Simulation summary

Compound & Symmetry & System & Theory & Remark & Result & expt. \\
\hline
(11$\bar{2}$0) MgHf$_2$C surface & R$\bar{3}$m & 6.5 Å film & SevenNet-0 (machine-learned potential) & - & surface energy 1.67 J/m² & - \\
Pt$_8$Ga & I4/mmm & - & PBEsol & without LO-TO splitting & highest zone-center phonon 182 cm⁻¹ & - \\
Y$_2$Zr$_2$O$_7$ & C2/m & nitrogen at the oxygen position (N$_\text{O}$) (4-fold site), 1 in 21 & SevenNet-l3i5+D3(BJ) (machine-learned potential) & - & substitution energy 5.01 eV & - \\
2H-NbSe$_2$ & - & iron at the niobium position (Fe$_\text{Nb}$), 1 in 8 & rVV10 & - & density of states within about 0.4 eV of the Fermi level 0.514 states/eV per atom; net spin moment of the cell 2.606 μB; largest spin moment on one atom 0.329 μB & - \\
Pd$_6$InSb & P4/mmm & - & SCAN+rVV10 & - & density of states within about 0.4 eV of the Fermi level 0.435 states/eV per atom & - \\
Pt7Ge & Fm-3m & neutral Ge vacancy, 32-atom cell, Pt-rich & PBEsol & - & formation energy 0.45 eV & - \\
Ta$_6$Mo$_2$W$_3$Co & Immm & - & EAM (force field) & - & transverse speed of sound in a polycrystal 2.283 km/s; elastic Debye temperature 299.0 K & - \\
FeAu4 & I4/mmm & - & r²SCAN & - & magnetic moment 0.64 μB per atom & FeAu4 (alloy, Fm-3m): saturation moment per atom = 0.52 μB (saturation magnetisation at 5 K) \\
AuInSb & F-43m & (110) surface, 11.8 Å film & WC & - & work function 4.33 eV & - \\
Cd$_4$ZnHgS$_4$Se$_2$ & Cm & - & HSE06 & - & calculated band gap 1.83 eV & - \\
(10$\bar{1}$0) Sc$_4$Pd$_2$AuGa surface & R$\bar{3}$m & 4.0 Å film & r²SCAN & - & mean distance to the nearest neighbour 2.668 Å; distance between the film's outermost nuclei 2.740 Å; shortest distance between two atoms 2.512 Å & - \\
MgAcGeI & C2/m & - & rev-vdW-DF2 & - & volume 33.4 Å³ per atom & - \\
V$_6$RhPd & Pm$\bar{3}$ & neutral rhodium vacancy (Vac$_\text{Rh}$), 32-atom cell & HSE06 & - & density of states within about 0.4 eV of the Fermi level 0.753 states/eV per atom & - \\
Nb$_2$Ru$_2$Au & P4/mbm & nickel at the gold position (Ni$_\text{Au}$), 1 in 6 & PBEsol & - & density of states within about 0.4 eV of the Fermi level 0.679 states/eV per atom & - \\
Cd6ZnSe3Te4 & Cm & Sb substituting for Te (site 3 of 4), 25% Sb & r²SCAN & - & calculated gap between filled and empty levels 0.000 eV & - \\
RuIrCu$_2$Al$_8$ & P422 & neutral copper vacancy (V$_\text{Cu}$) (next to 8 Al and 2 Ir), 48-atom cell, from the pure elements & LDA & doubtful: it includes the strain energy of another functional's geometry & formation energy 1.23 eV & - \\